First-principles data

At the rVV10 level, VSnSe<sub>4</sub> (space group #12) shows a mean atomic volume of 24.0 A^3/atom. At the HSE06 level, TeO3 (space group P6322) shows a theoretical widest gap in the density of states around E<sub>F</sub> of 1.879 eV and a theoretical energy gap between occupied and unoccupied states of 1.879 eV. Experimentally, TeO3 (VF3-type rhombohedral (phase I, beta-TeO3), R-3c) has a band gap of 3.25 eV (powder). At the r2SCAN level, a substitutional indium impurity at the zinc site in FeZnO<sub>3</sub> (space group #148) (1 in 8) (remark: doubtful: the cells may differ in a second way, such as a distortion that only some of them made, so their differences needn't come from the stated change) shows a DOS within ~0.4 eV of E<sub>F</sub> of 0.210 states/eV per atom, a spin polarisation in the vicinity of the Fermi level of 42.90 % and a largest local magnetic moment (spin contribution) of 3.939 μB. At the r2SCAN+SOC level, MgAu<sub>2</sub>Ga (space group #194) shows a DOS within ~0.2 eV of E<sub>F</sub> of 0.207 states/eV per atom. At the B3LYP level, a neutral sulfur vacancy (site 2 of 3) in Pb<sub>5</sub>CdS<sub>6</sub> (space group #164) (36-atom cell) shows a theoretical widest gap in the density of states around E<sub>F</sub> of 1.136 eV and a theoretical energy gap between occupied and unoccupied states of 1.136 eV. At the r2SCAN level, a substitutional silicon impurity at the gallium site (site 1 of 4) in In<sub>2</sub>Ga<sub>4</sub>As<sub>5</sub>Sb (space group #6) (1 in 8) (remark: doubtful) shows a substitution energy E<sub>sub</sub> of 1.45 eV. According to r2SCAN, a (11-20)-oriented surface of IrB (iridium monoboride) (space group #187) (7.5 Å film) has a theoretical bandgap of 0.00 eV. According to r2SCAN, a substitutional iron impurity at the bismuth site in La<sub>2</sub>BiO<sub>2</sub> (space group #139) (20% Fe) (remark: doubtful: two programs disagree under PBEsol) has a DOS within ~0.4 eV of E<sub>F</sub> of 0.184 states/eV per atom and a spin polarisation in the vicinity of the Fermi level of -12.57 %. According to r2SCAN, LuH<sub>2</sub>O<sub>2</sub>Cl (space group #11) has a theoretical widest gap in the density of states around E<sub>F</sub> of 5.370 eV and a theoretical energy gap between occupied and unoccupied states of 5.370 eV. At the HSE06 level, a (110)-oriented surface of ZrCd (space group #129) (4.3 Å film) shows a DOS within ~0.2 eV of E<sub>F</sub> of 0.902 states/eV per atom. At the N12 level, a (010) film of RbCo3O6 (about 13 Å thick (on the ordered crystal's own axes)) shows a WF of 5.55 eV. According to HSE06, a substitutional zinc impurity at the mercury site in Sr<sub>2</sub>HgO<sub>2</sub>Br<sub>2</sub> (space group #12) (1 in 4) has a theoretical widest gap in the density of states around E<sub>F</sub> of 4.628 eV and a theoretical energy gap between occupied and unoccupied states of 4.628 eV.